Computed values

Measurements on SrAl2O4 (P21) find a band gap of 6.5 eV. We ran HSE06 on β-strontium aluminate (P6₃, no. 173) and found that its calculated energy gap is 5.83 eV.